{"compound": "Mg₂W₃O₈", "space_group": "P2₁3", "method": "Boltzmann equation in r2SCAN", "fraction of the phonon thermal conductivity carried by interband tunneling at 300 K (r2SCAN BTE) [%]": 4.00, "κ_ph anisotropy ratio (max/min, 300 K, r2SCAN-BTE)": 1.00, "lattice thermal conductivity along the least conductive direction at 300 K (BTE, r2SCAN) [W/(m·K)]": 8.35, "⟨Γ/ω⟩ (phonon BTE, r2SCAN, 300 K) [%]": 1.20, "average κ_L (r2SCAN, 300 K) [W/(m·K)]": 8.3}
{"compound": "Nd₂Zn₆SnGe₂", "space_group": "Amm2", "method": "r2SCAN, at 300 K with vibrations", "equilibrium volume at 300 K (r2SCAN + phonons) [Å³/atom]": 19.80}
{"compound": "ScHO", "space_group": "P63mc", "method": "r2SCAN+rVV10", "magnetization M [Bohr magnetons per atom]": 0.00}
{"compound": "LiPd₃H₄", "space_group": "Pm3̄m", "method": "DFT (r2SCAN)", "compression modulus [GPa]": 152}
{"compound": "RaLa₂Al₂O₇", "space_group": "I4/mmm", "method": "hybrid DFT (HSE06)", "magnetization M [Bohr magnetons per atom]": 0.00}
{"compound": "Y₃Ga₃Cr₂O₁₂", "space_group": "Ia3̄d", "method": "r2SCAN+U", "ρ [g cm⁻³]": 5.53, "signed distance to the hull of all other phases (positive above) [meV atom⁻¹]": -16}
{"compound": "ordered Sn₂SiTe₀.₅SeS₂.₅(011) surface", "space_group": "P1", "method": "r2SCAN+rVV10", "γ_surf [J/m2]": 0.26}
{"compound": "NaBiTi₂O₂F₈", "space_group": "P1", "method": "r2SCANh", "E_form [eV/atom]": -3.23}
{"compound": "Sr4Be2ZrSi3O14", "space_group": "Cm", "method": "DFT (r2SCAN)", "atomic volume [Å³/atom]": 13.2}
{"compound": "β-brass (CuZn)", "space_group": "Pm-3m", "method": "r2SCAN+rVV10", "intraband plasma frequency for a-axis polarisation [eV]": 9.97, "plasma frequency along the b axis [eV]": 9.97, "intraband plasma frequency for c-axis polarisation [eV]": 9.97, "maximum plasma frequency over all directions [eV]": 9.97}
{"compound": "Li2CrW2O8", "space_group": "P-1", "method": "r2SCAN+U", "remark": "the magnetic order is undecided", "site magnetic moment (max.) [μ_B]": 2.49, "net magnetization [T]": 0.34, "lowest energy among non-FM spin configurations, referenced to FM [meV per magnetic atom]": 0.0}
{"compound": "K6Mg3As4S12", "space_group": "I-43d", "system": "(110) surface", "method": "DFT (r2SCAN)", "remark": "perhaps lowered by a distortion", "γ_surf [J/m2]": 0.39}
{"compound": "Mg₄V₆N₁₂Te", "space_group": "I4̄3m", "method": "first-order quasi-harmonic phonons in HSE06 (with r2SCAN's k-mesh correction)", "V(300 K) from first-order QHA with HSE06 [Å³/atom]": 15.51, "proportion of the positive thermal expansion contribution cancelled by negative-Grüneisen phonons at 300 K in HSE06 [%]": 20, "linear thermal expansion coefficient along the a axis at 300 K (HSE06) [ppm/°C]": 3.2, "HSE06 α_b at 300 K [ppm/°C]": 3.2, "c-axis CTE (HSE06, 300 K) [ppm/°C]": 3.2, "CLTE in the direction of lowest expansion (HSE06, 300 K) [ppm/°C]": 3.2}
{"compound": "VOF3", "space_group": "P21/c", "method": "DFT (r2SCAN)", "E_form [eV/atom]": -2.87}
{"compound": "LiPd₂Si", "space_group": "Fm3̄m", "system": "spin-orbit: if heavy", "method": "linear response in r2SCAN", "electron-phonon coupling constant λ": 0.50, "observed": "electron–phonon coupling constant 0.49 (full Heusler L21, ceramic, by McMillan's formula, heat capacity with McMillan formula)"}
{"compound": "Ca₂Pb₃O₈", "space_group": "C2/m", "method": "DFT (r2SCAN)", "ρ [g cm⁻³]": 6.54, "signed distance to the hull of all other phases (positive above) [meV atom⁻¹]": 119, "energy of cohesion [eV/atom]": 4.33}